DFT results

HSE06 run on Y3Te2Se(100) surface (I4/mmm, No. 139), thickness t = 8.4 Å finished: WF = 3.12 eV
HSE06 run on Hg5ZnSeTe5 (P1, No. 1) finished: computed E_gap (HOMO-LUMO) = 0.045 eV
HSE06 run on orthorhombic MnNiGe(010) surface (Pnma, No. 62), thickness t = 7.3 Å (remark: doubtful) finished: near-Fermi-level density of states (DOS, window half-width ≈ 0.2 eV) = 0.363 states/eV per atom
PBEsol run on Ti3TaNb3C7 (R3m) finished: formation energy from the elements = -0.79 eV atom⁻¹
HSE06 run on Hf4InSn(101) surface (P4/mcc, No. 124), thickness t = 4.3 Å finished: computed E_g = 0.00 eV
r2SCAN+rVV10 run on TaCo2Te3 (P2_1/m, No. 11) finished: computed E_g = 0.00 eV
PBEsol run on Cs2MnBr6, (111) film, about 12 Å thick (on the ordered crystal's own axes), with Rb for the outermost Cs finished: EA = 5.23 eV
HSE06 run on Mg8Au3Bi2(010) surface (Cmmm, No. 65), thickness t = 7.3 Å finished: computed E_g = 0.00 eV
rVV10 run on PtSSe (R-3m, No. 166), phosphorus-for-selenium substitution (PSe), 1 out of 8 finished: near-Fermi-level density of states (DOS, window half-width ≈ 0.4 eV) = 0.224 states/eV per atom
PBEsol run on B5PAs3Sb (R3m, No. 160), neutral boron-on-arsenic antisite (BAs) (site 3 of 3), 40-atom cell, chemical potentials of the pure elements (remark: doubtful) finished: defect formation enthalpy ΔH_f = 2.20 eV
PET-OMat-S (machine-learned potential) run on MnFe4Ni (Amm2, No. 38) finished: formation energy from the elements = 0.05 eV atom⁻¹
SOGGA run on Ag2Cu3NiSn2 (Pm), neutral Ag-on-Cu antisite (site 3 of 3), 32-atom cell finished: near-Fermi-level density of states (DOS, window half-width ≈ 0.4 eV) = 0.371 states/eV per atom
HSE06 run on La5Ga4Al(101) surface (P4/mmm, No. 123), thickness t = 10.9 Å finished: near-Fermi-level density of states (DOS, window half-width ≈ 0.2 eV) = 0.533 states/eV per atom
PBEsol run on Mn2CoZn (P4mm) (remark: doubtful) finished: near-Fermi-level density of states (DOS, window half-width ≈ 0.4 eV) = 1.053 states/eV per atom, spin polarisation near the Fermi level = 42.30 %, maximum site-projected spin moment = 2.226 Bohr magnetons
mBJ run on Ga2PAs (Pmc2_1, No. 26), aluminum-for-gallium substitution (AlGa) (site 4 of 4), with 6.25% aluminum finished: computed largest energy gap near the Fermi level = 2.006 eV, computed E_gap (HOMO-LUMO) = 2.006 eV [lab value: undoped Ga2PAs (alloy, F-43m): band gap = 2.0 eV (300 K)]
MS-PBEl run on BaYAg2 (P4/mmm, No. 123) finished: near-Fermi-level density of states (DOS, window half-width ≈ 0.2 eV) = 0.845 states/eV per atom, Fermi velocity averaged over the Fermi surface = 4.246 10⁵ m/s
PBEsol run on HfTa5C6 (P-3m1, No. 164), neutral tantalum-site vacancy (VTa) (site 2 of 3), cell size N_atoms = 48 finished: near-Fermi-level density of states (DOS, window half-width ≈ 0.4 eV) = 0.282 states/eV per atom
HSE06 run on Au3GeSb(010) surface (P-1, No. 2), thickness t = 18.7 Å (remark: doubtful: it includes the strain energy of another functional's geometry) finished: γ_surf = 0.38 J m-2
r2SCAN+SOC run on CaTi2O4 (Cmcm, No. 63), magnesium-for-calcium substitution (MgCa), 1 out of 6 finished: near-Fermi-level density of states (DOS, window half-width ≈ 0.4 eV) = 0.417 states/eV per atom
HSE06 run on La4Pt (I4/m, No. 87), neutral hydrogen interstitial (H_i), 25-atom cell, chemical potentials of the pure elements (remark: doubtful: it includes the strain energy of another functional's geometry) finished: defect formation enthalpy ΔH_f = -0.82 eV
PBEsol run on Au3Sb2 (R-3m), (11-20) surface, 5.9 Å film finished: γ_surf = 0.77 J m-2
PBEsol run on K2PbZrSe4 (P2/m), Ag substituting for K (site 1 of 2), 1 in 8 finished: ΔE_sub = 2.64 eV
LDA run on Ni7GaAs2 (I4/mmm), (100) surface, 5.4 Å film (remark: doubtful: the cells may differ in a second way, such as a distortion that only some of them made, so their differences needn't come from the stated change) finished: near-Fermi-level density of states (DOS, window half-width ≈ 0.2 eV) = 0.744 states/eV per atom
LDA run on MgCdZnSe3 (Cm, No. 8), neutral zinc-site vacancy (VZn), 36-atom cell, chemical potentials of the pure elements (remark: doubtful: it includes the strain energy of another functional's geometry) finished: defect formation enthalpy ΔH_f = 3.78 eV
optB88-vdW run on HfZrGe2 (R-3m), neutral Ge vacancy, 52-atom cell, from the pure elements (remark: doubtful: it includes the strain energy of another functional's geometry) finished: defect formation enthalpy ΔH_f = 2.65 eV
r²SCAN run on W5Ta4 (I4/mmm) finished: volume = 16.8 A^3/atom
r²SCAN run on MoNi2(001) surface (I4/mmm, No. 139), thickness t = 5.4 Å finished: WF = 3.99 eV
PBEsol run on NbPt2 (I4/mmm), (110) surface, 9.6 Å film finished: γ_surf = 1.94 J m-2
HSE06 run on CdAl4As2P2S (Pm) finished: strong optical absorption onset E_onset at 10 μm⁻¹ = 3.774 eV, R at 589 nm = 23.07 %, 589 nm refractive index = 2.848, k at 589 nm = 0.000, 193 nm refractive index = 1.992, k at 193 nm = 2.696
HSE06 run on LaNi6Si4 (P-6m2, No. 187), indium-for-silicon substitution (InSi) (9-fold site), 1 out of 12 finished: ΔE_sub = 1.66 eV
r²SCAN run on Co2Pd3(10-11) surface (R-3m, No. 166), thickness t = 9.2 Å finished: mean nearest-neighbour (NN) spacing = 2.489 Å, geometric slab thickness excluding atomic radii = 8.728 Å, shortest nearest-neighbor distance = 2.324 Å
HSE06 run on InGa2Sb3 (Cmc2_1, No. 36) finished: a-axis lattice constant = 4.421 Å, cell length b = 23.00 Å, length of lattice vector c = 7.285 Å, crystal density = 5.556 g/cm^3, mean nearest-neighbour (NN) spacing = 2.684 Å, shortest nearest-neighbor distance = 2.653 Å